Formula	Space group	Functional	Remark	Calculated band gap with SOC [eV]	observed
Sr2Au7In2	C2/m	r2SCAN	-	0.00	-
hexagonal ScCoSn	P-62m, no. 189	r2SCAN	-	0.00	-
TlICl5	C2/c	HSE06	-	0.00	-
tetragonal TaPt3Zn2	P4/mmm, no. 123	r2SCAN	-	0.00	-
orthorhombic platinum ditelluride (PtTe2)	Pnma, no. 62	r²SCAN+rVV10	-	0.00	PtTe2 (1T monolayer, P-3m1): band gap 0.51 eV (monolayer, film, scanning tunneling spectroscopy)
monoclinic Sc6Bi5Sb	C2/m, no. 12	HSE06	-	0.00	-
monoclinic CaMg9Au3	C2/m, no. 12	r2SCAN	-	0.00	-
La2RhPt3Sb4	P-4m2	r2SCAN	-	0.00	-
orthorhombic YAuZn4	Cmcm, no. 63	r2SCAN	-	0.00	-
rhombohedral Pt3Te2	R32, no. 155	HSE06	-	0.00	-
hexagonal Ni2SnTe	P-6m2, no. 187	r2SCAN	-	0.00	-
orthorhombic Ba2Pt2Zn	Immm, no. 71	r2SCAN	-	0.00	-
orthorhombic TiTe5	Cmcm, no. 63	r²SCAN+rVV10	-	0.00	-
tetragonal MgHf2Mn	P4/mmm, no. 123	r2SCAN	-	0.00	-
monoclinic MnAg2Au6	C2/m, no. 12	r2SCAN	-	0.00	-
tetragonal Ca4MgAu5	P4/mmm, no. 123	r2SCAN	-	0.00	-
monoclinic Hf4SnTe5	C2/m, no. 12	HSE06	-	0.00	-
tetragonal ErAu2	I4/mmm, no. 139	r2SCAN	4f levels left out	0.00	-
orthorhombic CaAu2Al4	Pnma, no. 62	r2SCAN	-	0.00	-
hexagonal Hf4C2AsTe	P-6m2, no. 187	r2SCAN	-	0.00	-
CoVTe2	P21/c	r²SCAN+rVV10	-	0.00	-
orthorhombic Pd3AuO6	Cmmm, no. 65	r2SCAN	-	0.00	-
orthorhombic Ir8PdZnB6	Pmmm, no. 47	r2SCAN	-	0.00	-
triclinic Mn3ReO6	P1, no. 1	r²SCAN+U	-	0.00	-
hexagonal Zr4C2BiS	P-6m2, no. 187	r2SCAN	-	0.00	-
tetragonal SrRh2SnBi	P4/nmm, no. 129	r2SCAN	-	0.00	-
tetragonal Sc2Mg2Cu2AuZn	P-4m2, no. 115	r2SCAN	-	0.00	-
tetragonal Sr2Ir4Sn3Ge	P-4m2, no. 115	r2SCAN	-	0.00	-
orthorhombic Pd2Bi2Te	Cmc21, no. 36	r2SCAN	-	0.00	-
rhombohedral Sc4AgAu3	R-3m, no. 166	r2SCAN	-	0.00	-
rhombohedral Sn4Te3S	R-3m, no. 166	HSE06	-	0.00	-
tetragonal Hf3ZrZn2	P4/mmm, no. 123	r2SCAN	-	0.00	-